Calculated properties

At the SevenNet-l3i5 (machine-learned potential) level, Sr$_{2}$MgB$_{2}$Se$_{6}$ in #12 shows a bulk modulus of 31 GPa.

At the SevenNet-0 (machine-learned potential) level, hexagonal molybdenum monophosphide shows a volume of 14.6 Å³/atom. Experimentally, it has a volume of 14.35 Å³/atom (diffraction).

At the LDA level, V$_{6}$CN$_{5}$ in #10 shows a density of states within about 0.4 eV of the Fermi level of 0.785 states/eV per atom.

At the r2SCAN level, Pb2TiReO6 in Fm-3m shows a computed band gap of 0.00 eV.

According to PBE+U, Li$_{4}$AuNiO$_{5}$ in #63 has a largest spin moment on one atom of 1.870 μB.

According to rSCAN, GaAlO$_{3}$ in #148 (+2.4% [0001] uniaxial strain) has a computed smallest direct gap of 4.361 eV. Experimentally, GaAlO3 (alloy, R-3c) has a band gap of 6.45 eV (film, XPS energy-loss onset).

At the PBEsol level, Na$_{3}$GaO$_{3}$ in #12 shows a mean electron effective mass of 0.36 m_e.

According to PBEsol, AuCuSn2 in Pmma has a bulk modulus of 90 GPa.

At the PET-MAD-S 1.6 (machine-learned potential) level, K$_{6}$CSe in #187 shows a volume of 34.1 Å³/atom.

At the PBE level, RuCoSi2 in P4/mmm shows a density of states within about 0.2 eV of the Fermi level of 0.479 states/eV per atom, a mean Fermi velocity of 3.820 10⁵ m/s, a shear modulus (Hill average) of 76.88 GPa, a Young's modulus (Hill average) of 207.4 GPa, an elastic constant C11 of 355.1 GPa and an elastic constant C12 of 182.2 GPa.

According to PET-OMAD-S (machine-learned potential), TaNbO$_{5}$ in #6 has a volume of 13.8 Å³/atom.

According to MACE-MPA-0 (machine-learned potential), Sr$_{2}$SnTiO$_{6}$ in #25 has a volume of 13.1 Å³/atom.

At the vdW-DF level, LiAgCl$_{2}$ in #123 (remark: doubtful) shows a hole mass (harmonic mean over directions) of 0.757 m_e.

According to BLYP, Zr$_{2}$SbAs$_{3}$S$_{12}$ in #6 has a computed band gap of 0.40 eV.

According to PBE, In$_{3}$As$_{2}$Sb in #44 (-3% [100] uniaxial strain) has a volume of 31.3 Å³/atom.

At the PBE level, BaI$_{2}$ (barium diiodide) in #189 shows a lattice constant a of 9.229 Å, a lattice constant c of 5.253 Å, a density of 5.029 g/cm³ and a mean distance to the nearest neighbour of 3.578 Å. When it is measured, a = 9.147, c = 5.173 Å (anti-Fe2P type, powder, high-pressure form). When BaI2 (orthorhombic, Pnma) is measured, the density is 5.15 g/cm³ (298 K).

At the PBE level, TaSbO5 in Pm shows a mean electron effective mass of 0.47 m_e.

At the GW (G0W0@PBE) level, HfSiO$_{4}$ (hafnium orthosilicate) in #115 (under 20 GPa) shows a computed smallest direct gap of 4.012 eV.

At the PBE level, ordered Si$_{0.25}$Ge$_{0.75}$O$_{2}$ in #71 (under 6 GPa) shows a computed band gap of 2.58 eV.

At the PBEsol level, Ga2AlSb3 in Imm2 shows a hole mass (harmonic mean over directions) of 0.071 m_e.

At the PET-OMat-S (machine-learned potential) level, ordered In$_{0.2}$Ga$_{0.4}$Al$_{0.4}$P in #44 (biaxially strained by -3.6% in the (010) plane) shows an energy relative to the unstrained cell of 27.91 meV/atom and a mean in-plane stress, positive in tension of -5.810 GPa.

At the Tersoff (force field) level, CSi$_{3}$ in #156 (remark: without LO-TO splitting) shows a highest zone-center phonon frequency of 858 cm-1.

At the PBEsol+SOC level, a sheet of Ti2S3Se shows an ionization energy of 6.23 eV.

At the PBE level, Si$_{2}$GeO$_{6}$ in #21 (biaxially strained by -2% in the (001) plane) (remark: doubtful) shows a hole mass (harmonic mean over directions) of 2.480 m_e.